BiSb3Se2Te4 (Pm); PET-OMat-S+D3(BJ) (machine-learned potential); incompressibility 25 GPa
Zn2SeTe (Pmn21), (100) surface, 6.2 Å film; PBEsol; ⟨d_NN⟩ 2.444 Å; film thickness t from the outermost nuclear positions 4.629 Å; shortest interatomic distance 2.366 Å
cesium hexabromoplatinate, slab model of the (110) surface, t ≈ 8 Å, outermost Br atoms replaced with I; HSE06; ionization potential 6.29 eV
Mn3FeTe4 (P-3m1); PBEsol; net spin moment 1.53 Bohr magnetons per atom
strontium calcium magnesium fluoride Sr2CaMgF8 (I4/mmm); r²SCAN; total (electronic + ionic) dielectric constant 12.3
dicalcium cuprate (Immm); PBEsol; lattice parameter along the a axis 3.236 Å; b 3.781 Å; cell length c 12.04 Å; mass density 4.322 g/cm3; ⟨d_NN⟩ 2.038 Å; shortest interatomic distance 1.891 Å [expt.: a = 3.259, b = 3.779, c = 12.239 Å (diffraction, on the paper's own axes), density = 4.28 g/cm³ (single crystal, directly measured density)]
Mo3C2P (R32), selenium substituting for carbon, substituted fraction x = 1/8; PBE; lattice parameter along the a axis 5.343 Å; cell length c 8.997 Å; average bond length at the dopant site (6 nearest neighbors) 2.464 Å; atomic volume change ΔΩ/Ω_0 4.212 %
ZrSiN2O (Cm); mBJ; electron effective mass m* 1.92 m0
Hf2Nb4B3C2 (C2); PBEsol; D(E) averaged from about 0.4 eV below to about 0.4 eV above E_F 0.367 states/eV per atom
(110)-oriented Hf6Al2CN surface (C2/m), 9.5 Å slab; revPBE; D(E) averaged from about 0.2 eV below to about 0.2 eV above E_F 0.820 states/eV per atom
titanium tin oxide TiSnO4 (I41/a); PBEsol; mass density 6.001 g/cm3; ⟨d_NN⟩ 1.898 Å; lattice parameter along the a axis 4.914 Å; cell length c 10.57 Å; average distance d_avg from Sn to the 8 nearest atoms 2.206 Å
Co-Rh-Al compound CoRhAl2 (P4/mmm), (110) facet, 8.3 Å slab; r2SCAN+rVV10 (remark: doubtful); WF 4.93 eV
aluminum phosphide (Pa-3), neutral vacancy on the phosphorus sublattice, 32-site supercell; rSCAN; M_tot per cell 1 μ_B; largest atomic spin magnetic moment 0.061 μ_B
YSc2InN4 (I-4m2); PET-OMAD-S (machine-learned potential); heat of formation -1.41 eV/atom
ordered Sn0.5Ge0.5S2 (I-4), bismuth substituting for germanium, substituted fraction x = 1/5; PBEsol; M_tot per cell 1 μ_B; largest atomic spin magnetic moment 0.125 μ_B
calcium manganese iron phosphide CaMnFeP2 (I-4m2), (100) facet, 7.6 Å slab; PET-OMat-S (machine-learned potential); E_surf 1.59 J m-2
indium aluminum oxide InAlO3 (R32); MACE-MPA-0 (machine-learned potential); elastic stiffness c44 79.93 GPa
β-GaAlO3 (C2/m), (100) surface, 11.8 Å film; PBE; E_surf 0.64 J m-2
zinc-blende Si0.5Ge0.5; LDA; incompressibility 86 GPa
SnGeSiN4 (Cc), neutral vacancy on the nitrogen sublattice (site 2 of 4), 28-site supercell; PBEsol (remark: doubtful: the moment doesn't fit the electron count, so bands are partly filled on this k-mesh); M_tot per cell 0.885 μ_B; largest atomic spin magnetic moment 0.129 μ_B
(110)-oriented rock-salt sodium hydride surface, 6.8 Å slab; PBEsol; calculated E_g^dir 3.577 eV
V2TaNbAs4Br4, freestanding sheet; PBEsol; net spin moment 0.17 Bohr magnetons per atom
Zn3SSeTe (P3m1); PET-OMat-S (machine-learned potential); elastic stiffness c44 21.55 GPa; polycrystalline Poisson's ratio ν (Hill average) 0.299; isotropic aggregate V_P 4.166 km/s; transverse acoustic velocity v_T in polycrystalline form 2.231 km/s; θ_D from elastic constants 255.8 K
MnBi2Se2Te2 (R3m), sheet, 1 layer; vdW-DF; net spin moment 0.71 Bohr magnetons per atom
Ru2Co4PtGe2Si2 (P3m1); optB86b-vdW; D(E) averaged from about 0.4 eV below to about 0.4 eV above E_F 0.958 states/eV per atom; DOS spin polarization near E_F -5.24 %; largest atomic spin magnetic moment 0.841 μ_B
Sr3Ca3Hg4 (Amm2), Al substituting for Hg (site 3 of 3), 25% Al; rSCAN; D(E) averaged from about 0.4 eV below to about 0.4 eV above E_F 0.859 states/eV per atom
fcc ruthenium, neutral hydrogen interstitial, 27-atom supercell, referenced to the pure elements; PBE; defect formation energy 0.17 eV
NbSiC2 (R3m), nitrogen substituting for carbon (next to 3 Nb and 1 Si), substituted fraction x = 1/14; PBE; substitution energy -1.72 eV
Bi2Sb2Se3Te3, I substituting for Te (site 2 of 3) in a sheet, 1 in 6; PBEsol; calculated widest DOS gap near the Fermi level E_F 0.547 eV; calculated electronic gap between occupied and empty levels 0.000 eV
Al2O3 (R3m), (11-20) surface, 9.1 Å film; LDA; calculated energy gap 3.32 eV [expt.: bulk Al2O3 (phase not stated): band gap = 9.0 eV (bulk)]
(11-20)-oriented InAlAsSb surface (P3m1), 10.8 Å slab; PBEsol; E_vac − E_CBM 4.10 eV
indium gallium bromide In3GaBr3 (Pm-3m); r²SCAN; lattice parameter along the a axis 5.923 Å